{"formula": "Sc2MnPt9", "sg": "I4/mmm", "xc": "PET-OMat-S (machine-learned potential)", "remark": "not the ground state", "volume [Å³ per atom]": 15.7}
{"formula": "scheelite HfGeO4", "measured": "volume = 10.34 Å³/atom (diffraction)", "xc": "PET-OMAD-S (machine-learned potential)", "volume [Å³ per atom]": 10.2}
{"formula": "HfTaSnS6", "sg": "Cm, #8", "xc": "r2SCAN+rVV10", "volume [Å³ per atom]": 21.9}
{"formula": "Cu2ZnSnSSe3", "sg": "P1, #1", "case": "-1% strain applied along the [001] axis", "xc": "DFT-r2SCAN", "volume [Å³ per atom]": 22.2}
{"formula": "Hg2MgSTe2", "sg": "I-4m2", "case": "+0.5% biaxial strain in the (110) plane", "xc": "DFT-HSE06", "volume [Å³ per atom]": 31.6}
{"formula": "CsKSF6", "sg": "P312, #149", "xc": "DFT-HSE06", "volume [Å³ per atom]": 22.0}
{"formula": "FrRb2TaTe4", "sg": "P-42m", "case": "P222 order with 67% unlike pairs", "xc": "PET-MAD-S 1.6 (machine-learned potential)", "volume [Å³ per atom]": 46.1}
{"formula": "Zr6FeAl2", "sg": "P-62m, #189", "measured": "volume = 20.29 Å³/atom (diffraction)", "xc": "DFT-PBEsol", "volume [Å³ per atom]": 19.5}